At the rev-vdW-DF2 level, ordered AlSe0.5S0.5 in R3m, rhombohedral shows a volume per atom of 23.4 Å³ per atom.
At the BEEF-vdW level, GeO4Sr2 in I4/mmm, tetragonal shows a volume per atom of 13.6 Å³ per atom.
At the HSE level, Pb4SbBr5 in C2/m shows a volume per atom of 38.4 Å³ per atom.
At the optB88-vdW level, Cs2AuH5 in I4mm (-1% biaxial strain in the (001) plane) shows a volume per atom of 22.0 Å³ per atom.
At the PET-OMat-S (machine-learned potential) level, Fe2Si2Th in I4/mmm, tetragonal (uniaxially strained by -1.2% along [100]) shows a volume per atom of 15.6 Å³ per atom.
At the r²SCAN level, MoTi4 in R-3m, rhombohedral shows a volume per atom of 16.7 Å³ per atom.
According to GGA-PBEsol, Al6Cu in C2/m, monoclinic (under 10 GPa) has a volume per atom of 14.1 Å³ per atom.
At the MACE-MPA-0 (machine-learned potential) level, Bi2FeO6Ru in Cm, monoclinic shows a volume per atom of 13.6 Å³ per atom.
According to GFN1-xTB (tight binding), ordered Si0.4Ge0.6 in R3m, rhombohedral (under 6 GPa) has a volume per atom of 21.9 Å³ per atom.
At the rSCAN level, Mg2C3 in Pnnm (+1% biaxial strain in the (001) plane) shows a volume per atom of 12.6 Å³ per atom.
According to SevenNet-0 (machine-learned potential), Al5Ni3 in Cmmm, orthorhombic has a volume per atom of 12.9 Å³ per atom.
When CFe3 (Pnma) is measured, the volume is 9.67 Å³/atom (140 K, diffraction). At the OFR2 level, CFe3 in R-3c, rhombohedral (parallel spin alignment) shows a volume per atom of 9.9 Å³ per atom.
According to GGA-PBEsol, Cu3TeF8 in C222 has a volume per atom of 15.1 Å³ per atom.
At the PET-OMat-S (machine-learned potential) level, GaH3 in R-3c, rhombohedral (under 10 GPa) shows a volume per atom of 7.3 Å³ per atom.
At the GGA-PBEsol level, Ag3Zn in Fm-3m shows a volume per atom of 16.0 Å³ per atom.
According to r²SCAN, Al4As3GaP2 in I-4m2, tetragonal has a volume per atom of 21.8 Å³ per atom.